Calculated properties

We ran PET-MAD-S 1.6 (machine-learned potential) on monoclinic SnBiSbTe4 (space group #12) and found that its bulk modulus B is 40 GPa. We ran BLYP+D3 on orthorhombic CaCdZn2O4 (space group #38) and found that its bulk modulus B is 97 GPa. We ran SevenNet-l3i5 (machine-learned potential) on Mg2Li3NiIn2 (space group P-4m2) and found that its bulk modulus B is 41 GPa. We ran GFN1-xTB (tight binding) on monoclinic Ge3Sn2Si3 (space group #8) and found that its bulk modulus B is 74 GPa. We ran PET-MAD-S 1.6 (machine-learned potential) on orthorhombic Mo2Si3C5 (space group #44) and found that its bulk modulus B is 197 GPa. We ran PET-OMat-S (machine-learned potential) on monoclinic Ag6NbVO8 (space group #5) and found that its bulk modulus B is 51 GPa. We ran PBEsol on In3Ga2P2As3 (space group R3m) and found that its bulk modulus B is 64 GPa. We ran PBEsol on tetragonal Zn2SeTe (space group #115) and found that its bulk modulus B is 57 GPa. We ran PBE on tetragonal LuTaO4 (space group #141) and found that its bulk modulus B is 135 GPa. When triclinic VAsO5 (space group #2) is calculated with MACE-MPA-0+D3(BJ) (machine-learned potential) (remark: doubtful: it relaxed to a cell whose proportions differ from the given one's by over 8%), the bulk modulus B is 16 GPa. We ran SevenNet-l3i5 (machine-learned potential) on orthorhombic Hf2Zr2Ni7Ge6 (space group #69) and found that its bulk modulus B is 162 GPa. We ran PET-OMat-S (machine-learned potential) on monoclinic GaAl5PSb2As3 (space group #6) and found that its bulk modulus B is 60 GPa. When orthorhombic HfTiGe2Si2 (space group #22) is calculated with MACE-MPA-0 (machine-learned potential), the bulk modulus B is 145 GPa. We ran PBE on Ag and found that its bulk modulus B is 88 GPa. Measurements on it find a bulk modulus of 104 GPa (single crystal, 300 K, ultrasonic pulse-echo). When orthorhombic Sc4InN5 (space group #71) is calculated with PBEsol, the bulk modulus B is 209 GPa. When triclinic MoWV2O8 (space group #1) is calculated with PET-OMat-S (machine-learned potential) (remark: doubtful), the bulk modulus B is 193 GPa.